Computed values

When Si5Se6 (space group C2/m) is calculated with OFR2, the N(E) within ~0.4 eV of E_F is 0.349 states/eV per atom.
We ran rVV10 on C12H12Cl4AuN2 (space group P-1) and found that its average volume per atom is 11.7 Å³ per atom.
We ran mBEEF on W3Cr2 (space group P4/mmm) and found that its N(E) within ~0.2 eV of E_F is 0.434 states/eV per atom.
We ran r2SCAN meta-GGA on Ba3ZnAs2O (space group P4/mmm) (at a pressure of 1 GPa) and found that its direction-averaged hole mass m_h (harmonic mean) is 0.326 m0 and its median optical excitation energy is 4.303 eV.
We ran mBJ on InGa2Al3Sb6 (space group R3) and found that its average electron effective mass is 0.09 m0.
We ran LAK on H4Hg2N2BrCl (space group Pmm2) ((001) in-plane biaxial strain of -2.4%) and found that its calculated electronic band gap is 2.76 eV.
When lead(II) carbonate (PbCO3) (space group Pmmn) (at a pressure of 4 GPa) is calculated with rev-vdW-DF2, the average volume per atom is 11.6 Å³ per atom. In the lab, PbCO3 (Pnma) at ambient pressure shows a volume of 13.50 Å³/atom (diffraction).
When RhNiZnGa (space group F-43m) (+2.4% biaxial strain in the (110) plane) is calculated with r2SCAN meta-GGA, the N(E) within ~0.2 eV of E_F is 0.452 states/eV per atom, the mean carrier speed at the Fermi energy is 4.876 10⁵ m/s, the E(ε) − E(0) is 10.91 meV atom⁻¹ and the average of the two in-plane principal stresses (tension taken as positive) is 5.638 GPa.